crystal & symmetry & case & measured & method & remark & result \\
\hline
trigonal LaTaSbO$_6$ & P312 & - & - & TM & - & near-Fermi-level density of states (DOS, window half-width ≈ 0.2 eV) 0.446 states/eV per atom \\
mawsonite Cu$_6$Fe$_2$SnS$_8$ & - & - & - & TM & not the ground state & near-Fermi-level density of states (DOS, window half-width ≈ 0.4 eV) 0.426 states/eV per atom; spin polarization ratio near the Fermi energy 40.58 %; maximum site-projected spin moment 2.867 μB \\
tetragonal FeCo$_3$Al$_2$ intermetallic & P4/mmm & +1% uniaxial strain along [001] & - & PBEsol & - & mean transverse normal strain -0.334 % \\
monoclinic NbAl$_6$ intermetallic & C2/m & +1.6% uniaxial strain along [001] & - & HSE06 & - & cell volume per atom 16.7 A^3/atom \\
Ga2STe2 & C2/m & - & - & LDA & - & calculated minimum direct energy gap 0.874 eV \\
NiAs-type NbS & - & - & volume = 15.42 Å³/atom (diffraction) & HSE12 & - & cell volume per atom 15.2 A^3/atom \\
tetragonal ordered Mg$_{0.5}$Cd$_{0.5}$S & P$\bar{4}$m2 & - & - & PBEsol & - & elastic tensor component C$_{13}$ 53.41 GPa; elastic tensor component C$_{33}$ 69.44 GPa; elastic tensor component C$_{44}$ 26.85 GPa; Poisson's ratio (Voigt–Reuss–Hill average) 0.366; v$_L$ (polycrystal) 4.859 km/s; speed of sound (shear waves, polycrystal) 2.236 km/s \\
tetragonal NbMo$_8$ intermetallic & I4/mmm & -0.5% biaxial strain in the (001) plane & - & PBEsol & - & near-Fermi-level density of states (DOS, window half-width ≈ 0.2 eV) 0.563 states/eV per atom; E$_{strained}$ − E$_{unstrained}$ 1.283 meV/atom; average in-plane normal stress (+ tensile, − compressive) -2.700 GPa \\